{"compound": "trigonal Ta₂TiSi₂C₅", "space_group": "P3m1, #156", "system": "at 20 GPa", "method": "hybrid DFT (HSE06)", "density of states within about 0.2 eV of the Fermi energy [states/eV per atom]": 0.230}
{"compound": "hexagonal Y₃NiZn₂Al₃", "space_group": "P6̄2m, #189", "system": "uniaxial strain ∥ [0001]: +2%, transverse dimensions constant", "method": "DFT (r2SCAN)", "density of states within about 0.2 eV of the Fermi energy [states/eV per atom]": 0.628, "energy difference ΔE with respect to the unstrained lattice [meV/atom]": 2.461, "σ (uniaxial, tension positive) [GPa]": 2.123}
{"compound": "Ni3Au2Zn3", "space_group": "P-4m2", "system": "+0.75% uniaxial strain along [001]", "method": "revTPSS", "calculated electronic band gap [eV]": 0.0}
{"compound": "rhombohedral CsIF₆", "space_group": "R3̄m, #166", "method": "DFT (r2SCAN)", "E_form [eV atom⁻¹]": -2.1}
{"compound": "orthorhombic Bi₂O₂S", "space_group": "Pnnm, #58", "system": "(100) in-plane biaxial strain of +0.5%", "method": "hybrid DFT (HSE06)", "calculated electronic band gap [eV]": 1.6}
{"compound": "tetragonal YMnCuP₂", "space_group": "I4̄m2, #119", "method": "DFT (r2SCAN)", "remark": "not the ground state; doubtful: it relaxed to a cell whose proportions differ from the given one's by over 8%", "density of states within about 0.2 eV of the Fermi energy [states/eV per atom]": 0.555, "spin polarisation near the Fermi level [%]": -39.96, "largest on-site spin moment [Bohr magnetons]": 3.482}
{"compound": "orthorhombic Tl₂Ni₃Se₄", "space_group": "Fmmm, #69", "method": "BEEF-vdW", "remark": "without LO-TO splitting", "maximum zone-center phonon frequency (no LO-TO splitting) [cm-1]": 278}
{"compound": "Ca2LaYGa4Si4", "space_group": "C2/m", "method": "SOGGA11", "remark": "doubtful: it includes the strain energy of another functional's geometry", "E_form [eV atom⁻¹]": -0.6}
{"compound": "tetragonal MoZrTi₂O₈", "space_group": "P422, #89", "system": "at 4.5 GPa", "method": "DFT (r2SCAN)", "calculated electronic band gap [eV]": 0.4}
{"compound": "orthorhombic HfSi₆C₇", "space_group": "Imm2, #44", "method": "evGW0@r2SCAN", "calculated electronic band gap [eV]": 1.6}
{"compound": "tetragonal CrAu₂Ni", "space_group": "I4̄m2, #119", "system": "-3.6% uniaxial strain parallel to [110]", "method": "DFT (r2SCAN)", "magnetic moment per atom [μB per atom]": 0.0}
{"compound": "cubic Pt₇Cu", "space_group": "Fm3̄m, #225", "system": "at 5 GPa", "method": "DFT (PBEsol)", "mean atomic volume [A^3/atom]": 14, "observed": "Pt7Cu (Fm-3m) at ambient pressure: volume = 14.77 Å³/atom (diffraction)"}
{"compound": "rhombohedral Sb₄MnSe₈", "space_group": "R3̄m, #166", "method": "DFT (PBEsol)", "magnetic moment per atom [μB per atom]": 0.3}
{"compound": "tetragonal Ag₄CuAuTa₂Te₈", "space_group": "I4̄m2, #119", "method": "hybrid DFT (HSE06)", "calculated electronic band gap [eV]": 1.9}
{"compound": "orthorhombic ordered Cd₀.₇₅Hg₀.₂₅S", "space_group": "Pmm2, #25", "method": "DFT (r2SCAN)", "electron band mass [mₑ]": 0.12}
{"compound": "zinc-blende Si₀.₅Ge₀.₅", "method": "GFN1-xTB (tight binding)", "calculated E_g^dir [eV]": 1.856}
{"compound": "tetragonal TaRhAu", "space_group": "I4mm, #107", "system": "(001) in-plane biaxial strain of -3.6%", "method": "TPSS", "density of states within about 0.2 eV of the Fermi energy [states/eV per atom]": 0.671, "average band velocity magnitude at E_F [10⁵ m/s]": 3.527}
{"compound": "cubic TiNbF₆", "space_group": "Fm3̄m, #225", "method": "SevenNet-0 (machine-learned potential)", "lowest optical-branch frequency at the BZ center (negative for an imaginary mode) [cm-1]": -38.55}
{"compound": "monoclinic Sr₂VO₃", "space_group": "C2/m, #12", "method": "PBEsol+SOC", "largest on-site spin moment [Bohr magnetons]": 2.315, "largest magnitude of the atomic orbital moment μ_L [Bohr magnetons]": 0.029}
{"compound": "tetragonal CoNiGa₂", "space_group": "P4mm, #99", "method": "MACE-MPA-0 (machine-learned potential)", "isotropic shear modulus μ (Hill approximation) [GPa]": 53.75, "E_Hill [GPa]": 145.3, "max. Γ phonon freq. (computed cell) [cm-1]": 219.8, "energy difference ΔE with respect to the P4/mmm arrangement having 11% dissimilar-atom pairs [meV/atom]": 0.237, "Hill-averaged Poisson ratio": 0.352, "aggregate compressional wave velocity V_P [km/s]": 5.186}
{"compound": "orthorhombic PtIrNi₂Al₄", "space_group": "Pmm2, #25", "method": "MACE-MPA-0 (machine-learned potential)", "remark": "without LO-TO splitting", "maximum zone-center phonon frequency (no LO-TO splitting) [cm-1]": 330}
{"compound": "hexagonal TlBr₂I", "space_group": "P6₃/mmc, #194", "method": "DFT (r2SCAN)", "mean atomic volume [A^3/atom]": 50}
{"compound": "orthorhombic TiSiGe", "space_group": "Fdd2, #43", "system": "uniaxial strain ∥ [100]: +3%, transverse dimensions constant", "method": "DFT (r2SCAN)", "nearest-neighbor distance averaged over all atoms [Å]": 2.597, "shortest Si–X distance (X in the first shell) [Å]": 2.595, "maximum first-shell Si–neighbour separation r_max [Å]": 2.902}
{"compound": "orthorhombic Fe₂NiPtGe₈", "space_group": "Immm, #71", "system": "keeping the Fe₂CoNiGe₈ lattice", "method": "hybrid DFT (HSE06)", "density of states within about 0.4 eV of the Fermi energy [states/eV per atom]": 0.145, "spin polarisation near the Fermi level [%]": 43.52, "largest on-site spin moment [Bohr magnetons]": 1.407}
{"compound": "CoPtPdSi3", "space_group": "P4mm", "method": "DFT (PBEsol)", "crystal density [g/cm^3]": 9.566, "nearest-neighbor distance averaged over all atoms [Å]": 2.521, "lattice parameter a [Å]": 2.908, "c lattice constant [Å]": 9.129, "Co-site bond length averaged over the 8 nearest neighbours [Å]": 2.422}
{"compound": "tetragonal Mn₂CuNiSe₄", "space_group": "P4̄2m, #111", "method": "MACE-MPA-0 (machine-learned potential)", "E_form [eV atom⁻¹]": -0.3}
{"compound": "cubic MnFe₁₁Ir₄", "space_group": "Pm3̄m, #221", "system": "under biaxial strain of +1.6% in the (001) plane, other dimensions fixed", "method": "OFR2", "density of states within about 0.4 eV of the Fermi energy [states/eV per atom]": 0.805, "spin polarisation near the Fermi level [%]": 11.60, "largest on-site spin moment [Bohr magnetons]": 3.032, "energy difference ΔE with respect to the unstrained lattice [meV/atom]": 8.724, "mean in-plane stress σ_∥ (positive = tensile) [GPa]": 7.267}
{"compound": "tetragonal ordered BaSe₀.₈Te₀.₂", "space_group": "I4/m, #87", "system": "keeping the Sr₅Se₄Te lattice", "method": "PET-OMat-S (machine-learned potential)", "bulk modulus K [GPa]": 66}
{"compound": "hexagonal UReB₃", "space_group": "P6₃/mmc, #194", "system": "+2.4% uniaxial strain parallel to [112̄0]", "method": "DFT (PBEsol)", "mean atomic volume [A^3/atom]": 11, "observed": "unstrained UReB3 (P63/mmc): volume = 11.40 Å³/atom (diffraction)"}
{"compound": "hexagonal NbIrCo", "space_group": "P6₃/mmc, #194", "method": "hybrid DFT (HSE06)", "mean atomic volume [A^3/atom]": 14}
{"compound": "tetragonal Cu₅Zn₄Sn", "space_group": "P4/mmm, #123", "method": "PET-OMAD-S (machine-learned potential)", "remark": "without LO-TO splitting", "maximum zone-center phonon frequency (no LO-TO splitting) [cm-1]": 199}
{"compound": "cubic Cu₃AsS₄", "space_group": "P4̄3m, #215", "system": "+3% uniaxial strain parallel to [001]", "method": "MS-B86bl", "mean atomic volume [A^3/atom]": 19, "observed": "unstrained Cu3AsS4 (Pmn21): volume = 18.37 Å³/atom (diffraction)"}